DFT results

formula & symmetry & case & functional & result & expt. \\
\hline
trigonal GaAl$_{2}$BAs$_{4}$ & P3m1 & in the unit cell of GaAl$_{2}$BP$_{4}$ & HSE & calculated E$_{g}$ (direct) 1.021 eV & - \\
1T-HfSe$_{2}$ & P$\bar{3}$m1 & -0.8% axial strain in the [11$\bar{2}$0] direction & PBE0 & calculated E$_{g}$ (direct) 2.902 eV & unstrained HfSe2 (1T, P-3m1): smallest direct gap 2.02 eV (reflectivity) \\
rhombohedral MgSiO$_{3}$ & R32 & at 4 GPa & DD-RSH-CAM & calculated E$_{g}$ (direct) 9.648 eV & MgSiO3 (enstatite, Pbca) at ambient pressure: band gap 8.8 eV (300 K, normal-incidence specular reflectance) \\
ZnAl$_{2}$O$_{4}$ spinel & - & -1.5% axial strain in the [110] direction & HSE & calculated E$_{g}$ (direct) 5.973 eV; E(ε) − E(0) 2.010 meV per atom; uniaxial normal stress (compression negative) -4.580 GPa & - \\
SnSbAsO6 & P312 & - & SOGGA & calculated E$_{g}$ (direct) 1.520 eV & - \\
trigonal In$_{2}$GaP$_{3}$ & P3m1 & -0.75% (0001) biaxial strain & QSGW & calculated E$_{g}$ (direct) 1.760 eV & - \\
Mg2Si2P3Sb & C2 & - & GW (G0W0 from LDA) & calculated E$_{g}$ (direct) 1.535 eV & - \\
orthorhombic PbSi$_{5}$C$_{6}$ & Pmm2 & - & r²SCAN+rVV10 & calculated E$_{g}$ (direct) 1.019 eV & - \\
Na2SrSnI6 & R3 & - & GGA-PBEsol & calculated E$_{g}$ (direct) 2.962 eV & - \\
trigonal LiBiCl$_{6}$ & P312 & - & MS2 & calculated E$_{g}$ (direct) 0.857 eV & - \\
half-Heusler HfPdSn & F-43m & +2.4% biaxial strain in the (111) plane & HSE & calculated E$_{g}$ (direct) 1.572 eV & - \\
trigonal AsSeI & P3m1 & - & HSE06+D3(BJ) & calculated E$_{g}$ (direct) 1.714 eV; reciprocal of the direction-averaged inverse hole effective mass 0.495 mₑ & - \\
cubic SrSiO$_{3}$ & Pm$\bar{3}$m & -1.5% axial strain in the [110] direction & r²SCAN+rVV10 & calculated E$_{g}$ (direct) 4.558 eV & - \\
monoclinic CaAuO$_{2}$ & C2/m & in the unit cell of SrAuO$_{2}$ & LMBJ & calculated E$_{g}$ (direct) 2.022 eV & - \\
B2NAs & P-4m2 & -0.8% uniaxial strain along [001] & GFN1-xTB (tight binding) & calculated E$_{g}$ (direct) 2.268 eV & - \\
cubic ZrAuIn & F$\bar{4}$3m & - & evGW0@r²SCAN & calculated E$_{g}$ (direct) 1.010 eV & - \\
SnO2 & P3221 & - & MN15-L & calculated E$_{g}$ (direct) 2.528 eV & SnO2 (P42/mnm): band gap 3.5 eV (approximate) \\
monoclinic SiO$_{2}$ & C2 & -1.6% (010) biaxial strain & HISS & calculated E$_{g}$ (direct) 8.540 eV & unstrained SiO2 (P42/mnm): optical gap 8.75 eV (single crystal, 290 K, optical absorption threshold) \\
cubic BaSrAuBi & F$\bar{4}$3m & - & HSE & calculated E$_{g}$ (direct) 1.180 eV; reciprocal of the direction-averaged inverse hole effective mass 0.228 mₑ; modulus of rigidity (Hill average) 18.05 GPa; Young's modulus (Voigt–Reuss–Hill average) 45.98 GPa; stiffness matrix element C11 70.55 GPa; stiffness matrix element C12 15.50 GPa & - \\
monoclinic Ga$_{2}$SeTe$_{2}$ & Cc & - & GW (G0W0 from r²SCAN) & calculated E$_{g}$ (direct) 2.240 eV & Ga2SeTe2 (defect zincblende with ordered vacancy planes, F-43m): band gap 1.22 eV (optical transmission and reflectance) \\
tetragonal Ga$_{4}$CN$_{2}$O & I$\bar{4}$2m & in the unit cell of Al$_{4}$CN$_{2}$O & HSE & calculated E$_{g}$ (direct) 3.389 eV & - \\
rhombohedral LiThNS & R$\bar{3}$m & - & WC & calculated E$_{g}$ (direct) 1.930 eV & - \\
tetragonal Au$_{2}$BrI & P$\bar{4}$2$_{1}$m & at 0.5 GPa & r²SCAN+D3(BJ) & calculated E$_{g}$ (direct) 1.841 eV & - \\
1T-HfS$_{2}$ & P$\bar{3}$m1 & under +2.4% shear between [1$\bar{1}$00] and [11$\bar{2}$0] & DD-RSH-CAM & calculated E$_{g}$ (direct) 2.745 eV & - \\